At the r2SCAN+rVV10 level, Sn4As3 (R-3m) shows an enthalpy of formation of -0.09 eV atom⁻¹. According to r2SCAN, averaged at 300 K, NaTiON (Pmmn) has a direction-averaged hole mass of 0.29 m₀. At the DFT (r2SCAN) level, Co2NiBeSi4 (R-3m) shows an enthalpy of formation of -0.40 eV atom⁻¹. At the DFT (r2SCAN) level, LuAcS3 (Pnma) shows a volume of 24.0 Å³/atom. At the DFT (r2SCAN) level, Cs4ZrTe3Se (Pnma) shows a net spin moment of 0.00 μB/atom. According to DFT (r2SCAN), LaLuZn2 (Fm-3m) has a net spin moment of 0.00 μB/atom. At the evGW0 level, KPb2Ta3O10 (P4/mmm) shows a calculated band-gap energy of 3.84 eV. According to DFT (r2SCAN), GaAlSe3 (Cmc21) has a calculated minimum direct band gap of 2.48 eV. At the r2SCAN+rVV10 level, Cu2CrSnS4 (I-42m) shows a net spin moment of 0.00 μB/atom. According to r2SCAN+U, WO3 (Pm) has an enthalpy of formation of -2.19 eV atom⁻¹. Experiment gives WO3 (P21/c) a formation enthalpy of -842.9 kJ/mol, or -2.184 eV/atom. At the r2SCAN, an upper bound level, NaNbMoO6 (R3) shows a ferroelectric double-well depth of 26.8 meV per atom and a polarisation switching energy barrier E_b of 26.8 meV per atom. At the r2SCAN+rVV10, from the Fermi surface level, Ir2PtBe4 (I4/mmm) shows a ⟨ħω_p⟩ of 6.21 eV. According to r2SCAN with independent particles and HSE06's gap, where absorption reaches 1 per μm, RbK2(TeO3)F (Cm) (gap: HSE06, wavelength: 532, thickness: 500) has a photon energy at which the absorption coefficient reaches 1 μm⁻¹ of 5.18 eV. At the DFT (PBEsol) level, CuS (Cm) shows a line resistivity at 8 nm linewidth and 300 K (square cross-section) of 31.0 μΩ·cm. At the hybrid DFT (HSE06) level, ZnS (P42/mnm) shows a net spin moment of 0.00 μB/atom. At the DFT (r2SCAN) level, PdPtSn4 (P4/mmm) shows a volume of 22.6 Å³/atom. According to linear response in r2SCAN, CaCuSi (P-6m2) has an e-ph coupling parameter λ from the r²SCAN meta-GGA of 0.35. At the an optimally tuned hybrid with spin-orbit coupling level, NaSnBr3 (R3c) shows a calculated band-gap energy of 3.80 eV. At the hybrid DFT (HSE06) level, CsRb(N3)2 (R-3m) shows a calculated minimum direct band gap of 5.03 eV and a calculated band gap with SOC of 5.02 eV. According to r2SCAN+rVV10, CsAuO2 (Cmcm) has a net spin moment of 0.00 μB/atom. According to DFT (r2SCAN), PrHF2 (I4/mmm) (remark: 4f moments left out) has a net spin moment of 0.00 μB/atom. At the DFT (r2SCAN) level, Ru3Be (P4/mmm) shows an attenuation length at a wavelength of 30.4 nm from time-dependent DFT of 20.0 nm, an attenuation length at a wavelength of 58.4 nm from time-dependent DFT of 4.6 nm, a TD-DFT reflectivity R at λ = 30.4 nm of 0.84 % and a TD-DFT reflectivity R at λ = 58.4 nm of 28.7 %. According to r2SCAN+rVV10, Ba2HOBr (Cmme) has a volume of 25.7 Å³/atom. At the DFT (r2SCAN) level, AlRhO3 (R3m) (temperature: 300, grain: 20) shows a maximum directional lattice thermal conductivity at room temperature from the Boltzmann transport equation with r2SCAN of 111.84 W/m-K, a minimum over directions of the lattice thermal conductivity κ_l at room temperature from r2SCAN Boltzmann transport of 47.50 W/m-K, a κ_L anisotropy (max/min) at room temperature from the r²SCAN phonon BTE of 2.35, an average lattice thermal conductivity κ_L at room temperature without isotope scattering (Boltzmann transport equation, r2SCAN) of 90.51 W/m-K, a ⟨Γ/ω⟩ (phonon BTE, r2SCAN, 300 K) of 0.4 % and a relative coherence contribution to the lattice thermal conductivity at room temperature (BTE, r2SCAN) of 0.0 %.